First-principles data

orthorhombic zinc silicon nitride (Pna2_1), +0.5% biaxial strain in the (001) plane / r2SCAN+D3(BJ) / volume 10.2 Å³/atom
L12 TiPt3 (Pm-3m) / vdW-DF2 / volume 16.8 Å³/atom; vs experiment: volume 14.80 Å³/atom (diffraction)
orthorhombic Sc2Ni2Ge (Immm) / PET-OMAD-S (machine-learned potential) / volume 15.4 Å³/atom
ZrSi3C4 (Amm2) / r²SCAN / volume 11.8 Å³/atom
tetragonal ordered SrRhGe0.5Si0.5 (P4mm) / optB86b-vdW (remark: doubtful: it relaxed to a cell whose proportions differ from the given one's by over 8%) / volume 23.6 Å³/atom
trigonal BaMoBiO6 (P312) / HSE06 / volume 16.6 Å³/atom
hexagonal ZrNb2N3 (P-6m2) / r²SCAN / volume 11.1 Å³/atom
TaNi2Si2 (I4/mmm) / HSEsol / volume 12.3 Å³/atom